Calculated properties

We ran r2SCAN meta-GGA on CaPbO3 (Ima2) and found that its volume per atom is 13.9 Å³/atom.
When TiCu4In intermetallic (F-43m, cubic) is calculated with DFT (PBE), the volume per atom is 14.3 Å³/atom.
When padmaite (BiPdSe) is calculated with r²SCAN, for the best-conducting or the mean polarisation (remark: above a zero of ε1 at 0.31 eV that is too damped to count), the lowest plasmon energy for the electric field along the most conductive direction or averaged over directions is 17.80 eV.
We ran HSE06 hybrid DFT on scandium niobium oxide (ScNbO4) (Pnc2, orthorhombic) and found that its calculated minimum direct band gap is 4.92 eV. When ScNbO4 (monoclinic wolframite-type, P2/c) is measured, the band gap is 4.8 eV (powder, UV-vis diffuse reflectance).
When SbPS4 (C2, monoclinic) is calculated with HSE06 hybrid DFT, the calculated band gap is 2.25 eV.
When potassium strontium nickel germanide (K3SrNiGe) (P4/nmm, tetragonal) is calculated with r2SCAN meta-GGA, the average interband ε_2 from 800 to 2500 nm is 11.3, the average 700–1350 nm optical absorption per particle volume for a small spherical nanoparticle in water is 17.7 μm² per μm³ and the average 400–700 nm optical absorption per particle volume for a small spherical nanoparticle in water is 68.6 μm² per μm³.
When sodium barium phosphide (NaBaP) (P4/nmm, tetragonal) is calculated with r²SCAN+rVV10 with independent particles and HSE06's gap, at long wavelengths, the Δn(ω→0) in the IPA is 0.076 and the long-wavelength refractive index (IPA) is 2.75.
When Hg2TeS (I-42d) (temperature: 300, doping: 20) is calculated with r2SCAN meta-GGA, the calculated E_g with SOC (negative values indicate band overlap) is 0.02 eV.
We ran r2SCAN meta-GGA on BaNb4O5F (P4/mmm) and found that its logarithmic average phonon frequency ω_log in r2SCAN is 28.9 meV and its λ_ep⟨(ħω)²⟩ with the r²SCAN functional is 392 meV².
When Li3Ge4Br11 (C2, monoclinic) is calculated with r²SCAN+D4, the magnetization M is 0.00 μ_B/atom.
We ran r2SCAN meta-GGA on Pd3In7 (Im-3m) and found that its magnetization M is 0.00 μ_B/atom.
When scheelite-type SmAsO4 is calculated with PBEsol, at 300 K with vibrations, the PBEsol volume at 300 K including vibrational effects is 12.28 Å³/atom.
We ran linear response in PBEsol on lanthanum gallium bromide (La3GaBr3) (Pm-3m, cubic) and found that its electron-phonon coupling constant λ is 0.14.
When ScTiCo6 (Fm-3m) is calculated with r2SCAN meta-GGA, the calculated band gap is 0.00 eV.
When La2YAu2 intermetallic (P4/mbm, tetragonal) is calculated with r2SCAN meta-GGA, the volume per atom is 28.2 Å³/atom.
We ran r2SCAN meta-GGA on barium silver oxide (BaAgO2) (P4/mmm, tetragonal) and found that its volume per atom is 16.7 Å³/atom.
When Cs3Sn2Sb2Br (Fmmm, orthorhombic) is calculated with r2SCAN meta-GGA, the calculated minimum direct band gap is 0.95 eV.
We ran r²SCAN+rVV10 on cesium bismuth selenide (Cs2BiSe6) (R-3, rhombohedral) and found that its energy width of the hyperbolic regime is 0.00 eV, its chroma C* is 8, its lightness in CIE L*a*b* colour space is 56, its a* (redness/greenness) is -7, its CIELAB b* is 4 and its plasma energy (minimum over polarisation directions) is 1.96 eV.
When MgSnN2 (Pna21) is calculated with HSE06 hybrid DFT, the calculated band gap is 2.27 eV. In the lab, MgSnN2 (alloy, Fm-3m) shows a band gap of 2.3 eV.
We ran r²SCAN+rVV10 on calcium indium nitride (Ca4In2N) (I41/amd, tetragonal) and found that its volume per atom is 24.5 Å³/atom.
When bismuth aluminum chloride (BiAlCl6) (P-31c, trigonal) is calculated with HSE06 hybrid DFT, the calculated band gap is 4.56 eV.
We ran rev-vdW-DF2 on calcium copper iodide (CaCuI) (P-3m1, trigonal) and found that its magnetization M is 0.00 μ_B/atom.
We ran r2SCAN meta-GGA on Y2Pb2Sn intermetallic (P4/mmm, tetragonal) and found that its density ρ is 8.07 g/cm³, its decomposition energy ΔE_d (compound minus competing phases) is 183 meV atom⁻¹, its cohesive energy (E_coh) is 3.89 eV/atom and its DOS at E_F is 0.64 per eV per atom.
When In2ONCl (R-3m, rhombohedral) is calculated with HSE06 hybrid DFT, the calculated minimum direct band gap is 1.52 eV.